PET-OMAD-S+D3(BJ) (machine-learned potential) predicts that CdPTe3 [C2/m] has a heat of formation of 0.0 eV/atom. GGA-PBE gives trigonal TiTa [No. 156] (remark: doubtful: it includes the strain energy of another functional's geometry) a heat of formation of 0.2 eV/atom. revPBE predicts that monoclinic HfNbV2S8 [No. 10] (remark: doubtful: it includes the strain energy of another functional's geometry) has a heat of formation of -0.8 eV/atom. LDA predicts that In2GaAlP4 [P3m1] (remark: doubtful: it includes the strain energy of another functional's geometry) has a heat of formation of -0.3 eV/atom. r2SCAN+rVV10 gives hexagonal ordered W0.25Mo0.75N [No. 187] (remark: doubtful: it includes the strain energy of another functional's geometry) a heat of formation of -0.6 eV/atom. SevenNet-l3i5 (machine-learned potential) gives NbBi2O6 [Pbca] a heat of formation of -1.6 eV/atom. revPBE predicts that trigonal ordered Sn0.375Si0.625 [No. 156] (remark: doubtful: it includes the strain energy of another functional's geometry) has a heat of formation of 0.2 eV/atom. GGA-PBE gives γ-Si3N4 (remark: doubtful: it includes the strain energy of another functional's geometry) a heat of formation of -0.9 eV/atom. Experiment gives it a formation enthalpy of -1.149 eV/atom (powder, oxide melt drop solution calorimetry). PBEsol+D3 gives hexagonal ordered GaTe0.5Se0.5 [No. 187] (P-6m2 ordering, 35% unlike pairs) (remark: doubtful: it includes the strain energy of another functional's geometry) a heat of formation of -0.4 eV/atom. PET-MAD-S 1.6 (machine-learned potential) predicts that Ta2Nb3C5 [R-3m] has a heat of formation of -0.7 eV/atom. PET-OMat-S (machine-learned potential) predicts that trigonal HfSnTe4 [No. 156] (remark: doubtful: it includes the strain energy of another functional's geometry) has a heat of formation of -0.5 eV/atom. GGA-PBEsol gives orthorhombic HfSi3C2Ge2 [No. 38] a heat of formation of 0.2 eV/atom. r2SCAN+rVV10 gives trigonal ordered Ge0.75Si0.25 [No. 164] a heat of formation of 0.0 eV/atom. GGA-PBE gives Pd2Si [I4/mmm] a heat of formation of -0.6 eV/atom. When Pd2Si (P-62m) is measured, the formation enthalpy is -240 kJ/mol (298 K). GGA-PBE gives wurtzite Si0.5Ge0.5 [No. 186] a heat of formation of 0.0 eV/atom. GGA-PBEsol gives cubic La3Pb [No. 221] a heat of formation of -0.4 eV/atom.